Simulation summary

- SiGe5N8 (space group Pm), +1.6% biaxial strain in the (001) plane: GGA-PBEsol calculated bandgap 2.32 eV
- BaCaSn2O6 (space group P4/mmm): DFT-LDA calculated bandgap 1.56 eV
- Li2BiAsF12 (space group P-1), +1% uniaxial strain along [001]: HSE06@PBE calculated bandgap 4.90 eV
- KYS2 (space group R-3m): GGA-PBE calculated bandgap 2.36 eV [measured: KYS2 (R-3m): band gap = 4.01 eV (doped, band edge in photoluminescence excitation)]
- CdH2O2 (space group P-3m1), +3% uniaxial strain along [11-20]: r2SCAN+rVV10 calculated bandgap 2.11 eV [measured: CdH2O2 (P-3m1): band gap = 4.45 eV (nanostructure, 40 nm, optical absorption)]
- ReSeTe (space group P-3m1): PBE+D3(BJ) calculated bandgap 0.00 eV
- LaYAl2O6 (space group Imm2), +1.5% biaxial strain in the (001) plane: HSE06@PBE calculated bandgap 6.13 eV
- Sn2SSe (space group P3m1): HSE calculated bandgap 0.00 eV
- CdHg2Zn3S6 (space group Cm): PBE+D3 calculated bandgap 0.77 eV
- LaLuAl2O6 (space group Fm-3m): TPSS calculated bandgap 3.28 eV
- SnF4 (space group I4/mmm): r2SCAN+rVV10 calculated bandgap 3.89 eV
- wurtzite MgO: r2SCAN+D3(BJ) calculated bandgap 4.27 eV [measured: MgO (Fm-3m): band gap = 7.77 eV]
- Cu3Au-type MnPt3, at 6 GPa: r²SCAN calculated bandgap 0.00 eV
- spinel Y2CdS4, -0.5% biaxial strain in the (001) plane: r²SCAN calculated bandgap 1.57 eV
- CdHgTe2 (space group R3m): r²SCAN (remark: doubtful: the gap is so narrow that the bands may be crossed or inverted) calculated bandgap 0.14 eV
- AgCu5Al2 (space group R-3m): BLYP calculated bandgap 0.00 eV
- Li2NbBiO6 (space group R3), -1% biaxial strain in the (0001) plane: PBE0@PBE calculated bandgap 3.67 eV
- wurtzite ZnO (space group P63mc): GW (G₀W₀@PBEsol) calculated bandgap 2.05 eV [measured: band gap = 3.3 eV (hexagonal)]
- Cd3HgS4 (space group P3m1), +2% uniaxial strain along [11-20]: r²SCAN calculated bandgap 0.89 eV
- PbAgOF (space group P4/nmm): PBE0@PBE calculated bandgap 2.80 eV
- TiS2 (space group P63/mmc), at 4 GPa: GGA-PBEsol calculated bandgap 0.00 eV [measured: TiS2 (CdI2 type, P-3m1) at ambient pressure: band gap = 0.3 eV (single crystal)]
- PbMgS2 (space group R3m): HSE06@PBE calculated bandgap 1.78 eV
- HfMoN2 (space group P-6), +3% uniaxial strain along [0001], other dimensions held: WC calculated bandgap 0.00 eV
- cubic SrF2 (space group Fm-3m), +1.5% biaxial strain in the (001) plane, other dimensions held: GGA-PBE calculated bandgap 6.63 eV
- In3GaAl2N6 (space group P3m1): GGA-PBE calculated bandgap 0.35 eV
- Na2TaNbO6 (space group R3): DFT-LDA calculated bandgap 4.18 eV
- CuZnH3 (space group Pm-3m), at 12 GPa: GGA-PBE calculated bandgap 0.00 eV
- Ga5AlP6 (space group C222), +1.2% biaxial strain in the (001) plane: GLLB-SC calculated bandgap 2.36 eV
- Ga5PAs4 (space group I-4m2): GGA-PBEsol calculated bandgap 0.39 eV [measured: Ga5PAs4 (alloy, F-43m): band gap = 1.62 eV (300 K)]
- Bi3AlO6 (space group R3), -3% biaxial strain in the (0001) plane: PBE0@PBE calculated bandgap 4.19 eV
- Ga2PAs (space group P3m1), +3% biaxial strain in the (0001) plane: PBE0@PBE calculated bandgap 1.78 eV [measured: unstrained GaP0.5As0.5 (alloy, F-43m): band gap = 2.05 eV]
- β-quartz GeO2: HSE06+D3(BJ)-ATM calculated bandgap 5.28 eV [measured: GeO2 (rutile, P42/mnm): band gap = 4.68 eV]